Computed values

When hexagonal GaInO3 is calculated with r2SCAN meta-GGA, the formation energy is -1.97 eV/atom. We ran GW (G0W0@HSE06) on ThOTe (thorium oxytelluride) (space group P4/nmm) and found that its calculated band gap is 2.09 eV. In the lab, it shows an optical gap of 1.45 eV (at an unstated temperature, by optical absorption, on a single crystal). We ran r2SCAN meta-GGA on ScRuGe (space group P-62m) and found that its formation energy is -0.85 eV/atom. We ran AMSET (on r²SCAN's bands) on Bi3IIn2Se7 (space group Pnma) and found that its mobility of electrons in the cell is 20.1 cm²/(V s) and its mobility of holes in the cell is 2.6 cm²/(V s). We ran G0W0 with spin-orbit coupling on HfO8Sr6 (space group Fm-3m) and found that its calculated band gap is 5.83 eV. We ran r2SCAN meta-GGA on the (21-30) face of IrN3Sr3 (space group P63/m) and found that its work function is 2.22 eV. When C6H14N4 (space group P21/c) is calculated with r²SCAN+rVV10, the bulk modulus is 19 GPa. When K2Mn3O7 (space group P-1) is calculated with HSE06 hybrid DFT, the calculated least direct gap is 3.43 eV.